{"compound": "Cu3Au-type Ir3Ti", "expt.": "volume 14.21 Å³/atom (diffraction)", "method": "DFT (r2SCAN)", "volume per atom [Å3/atom]": 14.3}
{"compound": "Rh8CuNi", "space_group": "P4/nmm", "system": "2 + 2 superlattice", "method": "DFT (PBEsol)", "volume per atom [Å3/atom]": 13.0}